Simulation summary

Calculations on Rb2CdO2 in I4/mmm with r2SCAN yield a mean electron effective mass of 0.68 m_e.
Calculations on Sr3Ag2Zn2P4 in P-3m1 with PBEsol yield a bulk modulus of 66 GPa.
With DD-r2SCANH, we obtain for Be2ZnSe3 in Cc ((001)-plane biaxial strain: +2.4%) a calculated band gap of 3.96 eV.
With SCAN+rVV10, we obtain for ZrSe3 in P21/m ((001)-plane biaxial strain: +3%) a volume of 25.1 Å³/atom. Experimentally, unstrained ZrSe3 (P21/m) has a volume of 23.74 Å³/atom (diffraction).
With rVV10, we obtain for SnC2N2Se2 in P-1 a lowest optical phonon at the zone centre (negative if imaginary) of 36.83 cm⁻¹.
With MACE-MPA-0 (machine-learned potential), we obtain for CdSiS3 in R-3 a formation energy of -0.44 eV/atom.
With LDA, we obtain for Pt2S2SeTe in Pm (+2.25% shear strain between [010] and [100]) a density of states within about 0.2 eV of the Fermi level of 0.250 states/eV per atom.
With PBEsol+DMFT, we obtain for Co2HfGa in P4/mmm a largest lasting moment of a d shell in the paramagnet of 0.181 μB, a largest instantaneous moment of a d shell of 1.421 μB and a mass enhancement of the quasiparticles of 1.312.